{"formula": "orthorhombic ScAgO2", "sg": "Pna21, #33", "xc": "an optimally tuned hybrid with spin-orbit coupling", "calculated band gap [eV]": 3.79, "experiment": "ScAgO2 (R-3m): optical gap 3.8 eV (powder, diffuse reflectance)"}